DFT results

At the r2SCAN+rVV10 level, C12H6N4O2Zn (No. 7) shows an elastic modulus c44 of 12.8 GPa, an elastic modulus c55 of 9.4 GPa, an elastic modulus c66 of 18.4 GPa, an elastic modulus c15 of -4.8 GPa, an elastic modulus c25 of -12.5 GPa and an elastic modulus c35 of -8.3 GPa. According to HSE06, Sr3Lu2O6 (I4/mmm) has a calculated VBM–CBM gap of 4.2 eV. At the r2SCAN level, HfTi12Sn3 (No. 47) shows a DOS at the Fermi level of 0.74 per eV per atom. According to r2SCAN + spin-orbit coupling, NaZn13-type LaCo13 has a spin-only saturation magnetization μ₀M_s of 1.48 T. As measured, it has a net moment of 1.45 μB/atom (from the saturation induction). According to r2SCAN, Ca3Pt7Cu2 (No. 166) has an absorption cross section per unit volume of a small sphere in water from 400 to 700 nm of 18 μm²/μm³ and an absorption cross section per unit volume of a small sphere in water from 700 to 1350 nm of 3.9 μm²/μm³. At the r2SCAN level, SrAl4O7 (No. 15) shows a shear elastic modulus of 52.8 GPa, an E of 137 GPa, a Poisson's ratio ν of 0.30, a crystal density of 3.25 g/cm^3, a modulus of hydrostatic compression of 113 GPa and an A^U of 0.46. Measurements on SrAl4O7 (β, orthorhombic, Cmme) find a density of 4.84 g/cm³ (single crystal, X-ray density, phase prepared at high pressure). At the r2SCAN+rVV10 shifted to the HSE06 gap level, LaYH2I4 (P-6m2) shows a no(589 nm) of 2.35 and a refractive index along the c axis at 589 nm of 2.33. At the r2SCAN level, AgBi3O4Cl2 (No. 38) shows an electron effective mass along the b axis of 0.35 m₀, a me* along a of 0.36 m₀ and an effective mass of electrons along the crystallographic c axis of 4.9 m₀.